Calculated properties

| Formula | Space group | System | Method | Remark | Result | experimental value |
|---|---|---|---|---|---|---|
| LiBGeO4 | I-4 | neutral Li_Ge center, periodic cell with 35 atoms | DFT-PBE | - | average outward displacement of the defect's nearest neighbors 0.146 Å; maximum displacement of a host atom from its unrelaxed position 0.203 Å | - |
| Al2Cu | P-3m1 | - | DFT-r2SCAN | - | lattice constant a 2.829 Å; length of lattice vector c 6.180 Å | - |
| TiS | - | (11-20) film, about 8 Å thick | DFT-PBE | - | electronic DOS in a window of about ±0.2 eV centered on the Fermi energy 0.895 states/eV per atom | - |
| TiTaSi2 | Immm | (100)-oriented surface, 3.6 Å thick film | PW91 | doubtful: it includes the strain energy of another functional's geometry | γ_surf 1.99 J/m² | - |
| wurtzite aluminum phosphide | P6_3mc | Sn_Al center, 1 out of 18 | DFT-PBEsol | - | substitution energy 1.86 eV | - |
| alpha-aluminum fluoride | R-3c | (10-10)-oriented surface, 4.3 Å thick film | DFT-PBE | - | calculated Eg (direct) 6.375 eV | bulk AlF3 (R-3c): band gap 11.0 eV (approximate value) |
| Al3BN4 | - | atomically thin sheet | MS2 | - | CBM depth below vacuum 2.24 eV | - |
| TiTaRu2 | Fm-3m | (110)-oriented surface, 8.8 Å thick film | DFT-PBE | doubtful: it includes the strain energy of another functional's geometry | γ_surf 2.23 J/m² | - |
| ordered In0.75Al0.25P | P3m1 | (11-20)-oriented surface, 6.1 Å thick film | DFT-PBEsol | - | CBM depth below vacuum 4.38 eV | - |
| ordered Mg0.8Cd0.2Se | R3m | (11-20)-oriented surface, 6.4 Å thick film | LAK | - | ionization energy 6.24 eV | - |
| Li2HfMoO6 | R3 | W_Mo center, 1 out of 4 | DFT-PBEsol | - | substitution energy -0.98 eV | - |
| CuAl3 | C2/m | (010)-oriented surface, 7.0 Å thick film | DFT (LDA) | - | calculated VBM–CBM gap 0.00 eV | - |
| Rh2O3 | R-3c | (0001) surface, 9.4 Å film | revPBE | doubtful: it includes the strain energy of another functional's geometry | γ_surf 0.96 J/m² | - |
| CdI2-type tin diselenide | - | atomically thin sheet, 2-layer slab | RPBE+D3 | - | ionization energy 6.05 eV | - |
| PdTaNbS6 | Cm | neutral H_i center, periodic cell with 27 atoms | PBE+D3(BJ) | - | maximum displacement of a host atom from its unrelaxed position 0.099 Å | - |
| Au3Cu3Sn2 | Amm2 | Ag_Au center (site 2 of 2), x_Ag = 16.7% | DFT-PBEsol | - | lattice constant a 4.343 Å; b 6.048 Å; length of lattice vector c 10.05 Å; mean dopant–neighbour distance over the 12 closest atoms 2.878 Å; volumetric strain based on volume per atom -0.283 % | - |
| Si2CGe | Pmn2_1 | (100)-oriented surface, 10.1 Å thick film | DFT-PBEsol | - | CBM depth below vacuum 4.63 eV | - |
| HfZr2N3 | Immm | (001)-oriented surface, 14.4 Å thick film | DFT-PBE | - | electron work function 2.75 eV | - |
| RbBe2BO3F2 | R32 | neutral Va_B center, 36-atom cell, chemical potentials of the pure elements | DFT-PBE | - | ΔEf 11.44 eV | - |
| trigonal tellurium | - | - | DFT-PBE | - | volume per atom 34.6 Å³/atom | volume 33.77 Å³/atom (diffraction) |
| Ga2TeSe | P3m1 | sheet, 1 layer | PBE+D3(BJ) | - | calculated VBM–CBM gap 1.28 eV | GaTe0.5Se0.5 (alloy, monoclinic, C2/m): band gap 1.8 eV (nanostructure, photoluminescence) |
| ordered Sn0.5Ge0.5O2 | I4_1/a | (001)-oriented surface, 5.5 Å thick film | rigid-ion Morse (force field) | - | γ_surf 1.04 J/m² | - |
| 1T-hafnium diselenide | - | atomically thin sheet, 3-layer slab | revPBE | - | CBM depth below vacuum 5.00 eV | - |
| CrBr3 | - | sheet | DFT-PBE | - | ionization energy 6.30 eV | - |
| ordered Ga0.5Al0.5As0.25Sb0.75 | Pm | - | PBEsol0 | - | calculated VBM–CBM gap 1.66 eV | - |
| ordered MnS0.5Te0.5 | R3m | (11-20)-oriented surface, 8.3 Å thick film | DFT-PBE | doubtful | electronic DOS in a window of about ±0.2 eV centered on the Fermi energy 0.320 states/eV per atom; spin polarisation in the vicinity of the Fermi level -22.45 % | - |
| ZrNi4Zn | F-43m | neutral Va_Zr center, periodic cell with 24 atoms | DFT (LDA) | - | electronic DOS in a window of about ±0.4 eV centered on the Fermi energy 0.748 states/eV per atom | - |
| NiSnO2Cl2 | Pmm2 | - | rev-vdW-DF2 | - | maximum atom-resolved spin moment 1.503 Bohr magnetons | - |
| ordered Mg0.75Cd0.25O | P-43m | - | RPBE | - | bulk modulus K 97 GPa | - |
| ordered Na0.5Li0.5Si2N3 | Cm | - | r²SCAN+D3(BJ) | - | formation energy from the elements -1.37 eV/atom | - |
| Co2Al5 | P6_3/mmc | neutral Va_Al center (next to 6 Al and 6 Co), Al-rich limit, 28-atom supercell | DFT-PBEsol | - | ΔEf 2.40 eV | - |
| ordered CdS0.5Te0.5 | P3m1 | In_Cd center (next to 3 S and 1 Te), biaxially strained by +3% in the ordered crystal's own (0001) plane, 1 out of 18 | MACE-MPA-0 (machine-learned potential) | - | substitution energy 0.47 eV | - |